DFT results

Crystal	Space group	System	Theory	Remark	Result	measured
ordered ZnS0.5Se0.5	Ima2, No. 46	-	DFT (PBE)	-	energy difference ΔE with respect to the R3m ordered configuration -1.364 meV per atom	-
SnGe3O8	Cmmm	-1.2% uniaxial strain along [010]	DFT (PBEsol)	-	largest Ge–ligand distance in the first coordination shell 1.936 Å; average transverse strain 0.125 %	-
LiPdIn2	Fm-3m, No. 225	-	MACE-MPA-0 (machine-learned potential)	-	lowest Γ-point phonon frequency excluding acoustic modes (imaginary reported as negative) 101.9 cm⁻¹	-
MgSnN2	R3m	-	PET-MAD-S 1.6 (machine-learned potential)	-	lowest Γ-point phonon frequency excluding acoustic modes (imaginary reported as negative) 136.2 cm⁻¹	-
ordered Al0.75In0.25N	Pm-3m, No. 221	-	PET-MAD-S 1.6 (machine-learned potential)	-	incompressibility 254 GPa	-
ordered W0.5Mo0.5Se2	-	two-dimensional structure, in the unit cell of WMoS4	HSE06@PBE	-	EA 3.3 eV	-
smithsonite (ZnCO3)	R-3c	+3% biaxial strain in the (10-10) plane, other dimensions held	DFT (PBEsol)	-	reciprocal of the direction-averaged inverse hole effective mass 1.642 m₀; E(ε) − E(0) 11.80 meV per atom; ⟨σ_∥⟩ (tension positive) 7.030 GPa	-
CoCu	P-6m2, No. 187	(10-10) biaxial strain, ε = +2.25%	DFT (r2SCAN)	-	electronic DOS in a window of about ±0.2 eV centered on the Fermi energy 0.513 states/eV per atom; ⟨v_F⟩ 5.371 10⁵ m/s; spin polarization near E_F -44.97 %; maximum local spin moment 1.881 Bohr magnetons	-
LaAuSb2	P4/nmm	-	MACE-MPA-0 (machine-learned potential)	-	V/N 27 Å³ per atom	volume = 25.66 Å³/atom (diffraction)
Ga2Al3N2As3	Cm, No. 8	-	MACE-MPA-0+D3(BJ) (machine-learned potential)	doubtful: it relaxed to a cell whose proportions differ from the given one's by over 8%	V/N 17 Å³ per atom	-
carbon dioxide	Fm-3m, No. 225	-	MACE-MPA-0 (machine-learned potential)	-	heat of formation 1.5 eV per atom	-
In3Ga2AlN6	Cm, No. 8	under 12 GPa pressure	DFT (PBE)	-	largest Al–ligand distance in the first coordination shell 1.955 Å; (V − V_0)/V_0 -6.864 %	-
La2NiO4	I4/mmm, No. 139	-	DFT (PBEsol)	-	electronic DOS in a window of about ±0.2 eV centered on the Fermi energy 0.450 states/eV per atom; spin polarization near E_F -74.73 %; maximum local spin moment 0.810 Bohr magnetons	La2NiO4 (phase not stated): ordered moment = 1.68 μB (for Ni, neutron diffraction)
ZrSi2N4	P21/m, No. 11	-	MACE-MPA-0 (machine-learned potential)	-	V/N 13 Å³ per atom	-
MnP-type NiSi	Pnma	+3% shear strain between [010] and [100]	PET-OMat-S (machine-learned potential)	doubtful: it relaxed to a cell whose proportions differ from the given one's by over 8%	E(ε) − E(0) 4.022 meV per atom; τ 3.541 GPa	-
SbSBr	Pnma	+2.25% biaxial strain in the (001) plane	PBE+D3(BJ)	-	largest Sb–ligand distance in the first coordination shell 2.937 Å; strain perpendicular to the (001) plane -2.128 %	-
CdPb5O6	-	sheet, on the lattice of CdSn5O6	DFT (PBEsol)	doubtful	ionization energy 4.8 eV	-
Mn3Co2NiGe6	Cmmm, No. 65	-	PET-OMat-S (machine-learned potential)	without LO-TO splitting	top zone-centre optical mode 358 cm⁻¹	-
Li4SrP2	R-3m, No. 166	-	DFT (PBEsol)	-	V/N 17 Å³ per atom	-
TaCoAl2	P4/mmm, No. 123	-	WC	doubtful	spin polarization near E_F -13.73 %; maximum local spin moment 0.254 Bohr magnetons	-
GaAlNAs	P3m1, No. 156	(0001) biaxial strain, ε = -2%	DFT (PBEsol)	-	lattice constant a 3.450 Å; c 6.062 Å; density ρ 4.933 g/cm3; average nearest-neighbor distance 2.074 Å; minimum distance from As to its nearest neighbors 2.315 Å; largest As–ligand distance in the first coordination shell 2.484 Å	-
titanium(IV) sulfide	I-42d, No. 122	under 1 GPa pressure	GFN1-xTB (tight binding)	doubtful: it relaxed to a cell whose proportions differ from the given one's by over 8%	CBM effective mass 2.54 m₀	TiS2 (C6 (CdI2 type), P-3m1): electron mass = 1.5 m_e (9e+20 carriers per cm³, 298 K, n-type, slightly Ti-rich)
cadmium germanium diarsenide	Amm2, No. 38	-	SevenNet-l3i5 (machine-learned potential)	-	heat of formation 0.0 eV per atom	CdGeAs2 (I-42d): formation enthalpy = -64.8 kJ/mol
ordered GeS0.5Te0.5	Cm, No. 8	uniaxially strained by +1.2% along [100]	SevenNet-0 (machine-learned potential)	doubtful: it relaxed to a cell whose proportions differ from the given one's by over 8%	E(ε) − E(0) 0.352 meV per atom; longitudinal stress in uniaxial tension (+) or compression (−) 0.327 GPa	-
MnRu	Amm2, No. 38	-	vdW-DF-C09	-	electronic DOS in a window of about ±0.4 eV centered on the Fermi energy 1.073 states/eV per atom	-
GePbCSn	P3m1, No. 156	under 1 GPa pressure	rev-vdW-DF2	-	(V − V_0)/V_0 -1.862 %	-
Fe3Ga	Fm-3m	on the lattice of Fe3Si	SCAN	-	magnetic moment per atom 1.7 μB/atom	-
ordered CdS0.6Se0.4	R3m, No. 160	(0001) biaxial strain, ε = +3%	DFT (PBEsol)	-	V/N 27 Å³ per atom	-
copper(I) gallium oxide	R3m, No. 160	+3% biaxial (0001) strain at constant perpendicular cell length	MACE-MPA-0 (machine-learned potential)	-	E(ε) − E(0) 21.82 meV per atom; ⟨σ_∥⟩ (tension positive) 8.694 GPa	-
GeBi4Te7	P-3m1, No. 164	[11-20], [1-100] shear strain component = +4.5%	rev-vdW-DF2	doubtful: the gap is so narrow that the bands may be inverted	reciprocal of the direction-averaged inverse hole effective mass 0.084 m₀	-
CrPtSi	Pnma, No. 62	-	DFT (PBE)	-	maximum local spin moment 2.960 Bohr magnetons	-
KAuS	Cmcm	-2.4% uniaxial strain along [001]	PBEsol0	-	calculated E_g^dir 3.493 eV	-